{"compound": "Pb4ZnSeTe4", "space_group": "I4/mmm", "method": "HSE06", "theoretical band gap [eV]": 0.9}
{"compound": "Mg3Al2SiO8", "space_group": "Cm", "method": "DD-PBE0", "theoretical band gap [eV]": 6.7}
{"compound": "InSb3STe5", "space_group": "Cm", "method": "HSE06", "theoretical band gap [eV]": 0.6}
{"compound": "BaCa3Rh6Cu2", "space_group": "R3m", "method": "HSE06", "theoretical band gap [eV]": 0.0}
{"compound": "MgHgSeTe", "space_group": "Pmm2", "method": "GW (G0W0 from PBE)", "theoretical band gap [eV]": 1.0}
{"compound": "C6H4Br2O2Te", "space_group": "Pc", "system": "in the unit cell of C6H4Br2O2Se", "method": "DSH", "theoretical band gap [eV]": 4.4}
{"compound": "Sc2Hf5ZrN8", "space_group": "I4/mmm", "system": "-3% (110) biaxial strain, out-of-plane dimension fixed", "method": "r2SCAN", "theoretical band gap [eV]": 0.0}
{"compound": "Bi2S3", "space_group": "R-3c", "measured": "Bi2S3 (orthorhombic, Pnma): band gap 1.3 eV", "method": "rMGGAC", "theoretical band gap [eV]": 1.5}
{"compound": "PdSnSe3", "space_group": "C2/m", "method": "HSE06", "theoretical band gap [eV]": 1.4}
{"compound": "HgBr", "space_group": "I4/mmm", "system": "in the unit cell of HgCl", "method": "HSEsol", "theoretical band gap [eV]": 2.6}
{"compound": "Ba2FeIr4Ge3", "space_group": "P-4m2", "method": "PBEsol", "theoretical band gap [eV]": 0.0}
{"compound": "La2Y2O4I3Br", "space_group": "I4mm", "system": "on the lattice of La2Bi2O4I3Br", "method": "evGW0@PBEsol", "theoretical band gap [eV]": 5.6}
{"compound": "MgZnO2", "space_group": "Pm", "measured": "Mg0.5Zn0.5O (alloy): band gap 4.5 eV (film)", "method": "PBEsol", "theoretical band gap [eV]": 1.9}
{"compound": "LuSi2", "space_group": "I4_1/amd", "method": "HSE06", "theoretical band gap [eV]": 0.0}
{"compound": "AgAlSe2", "space_group": "Ama2", "measured": "AgAlSe2 (chalcopyrite, I-42d): band gap 2.55 eV", "method": "GW (G0W0 from HSE06)", "theoretical band gap [eV]": 0.9}
{"compound": "Pt10SnPb", "space_group": "Pmmm", "method": "HSE06", "theoretical band gap [eV]": 0.0}
{"compound": "LuInSc2Tl4Se8", "space_group": "C2/m", "method": "PBEsol", "theoretical band gap [eV]": 0.0}
{"compound": "MnAl2TiO6", "space_group": "R3", "method": "HSE06", "remark": "not the ground state", "theoretical band gap [eV]": 3.4}
{"compound": "BaAg2SnSe4", "space_group": "I-42m", "measured": "BaAg2SnSe4 (I222): band gap 1.42 eV (298 K, diffuse reflectance)", "method": "HSE06", "theoretical band gap [eV]": 0.7}
{"compound": "Mg2Cd3ZnS6", "space_group": "P2/m", "method": "PBEsol", "remark": "doubtful: the gap is so narrow that the bands may be crossed or inverted", "theoretical band gap [eV]": 0.1}
{"compound": "LaErLi2Si2", "space_group": "P-3m1", "method": "HISS", "theoretical band gap [eV]": 0.0}
{"compound": "SiCl2F3I", "space_group": "Cmce", "system": "external pressure of 0.5 GPa", "method": "HSE06+D3", "remark": "doubtful: it relaxed to a cell whose proportions differ from the given one's by over 8%", "theoretical band gap [eV]": 3.7}
{"compound": "CaGe2O5", "space_group": "P-1", "method": "HSE06", "theoretical band gap [eV]": 4.6}
{"compound": "SnSi5", "space_group": "P2/c", "method": "SCAN0", "theoretical band gap [eV]": 1.5}